Ga3AlP2SbAs (P1), at 2 GPa by DFT (r2SCAN) -> m_e* 0.17 m_0
Cd₂SnPbSe₄ (R3m) by DFT (LDA) (remark: doubtful: the gap is so narrow that the bands may be crossed or inverted) -> computed VBM–CBM gap 0.06 eV
rock-salt InP (Fm-3m), -1% biaxial strain in the (001) plane by GFN1-xTB (tight binding) -> average volume per atom 19.7 Å3/atom; vs lab value: unstrained InP (F-43m): volume 25.27 Å³/atom (diffraction)
GaZnScO₄ (R3m) by DFT (r2SCAN) -> a 3.281 angstrom, cell length c 25.57 angstrom, density 5.100 g cm⁻³, mean nearest-neighbour distance 1.969 angstrom, shortest bond length from Sc to its first coordination sphere 2.140 angstrom, d_max from Sc to its first coordination shell 2.150 angstrom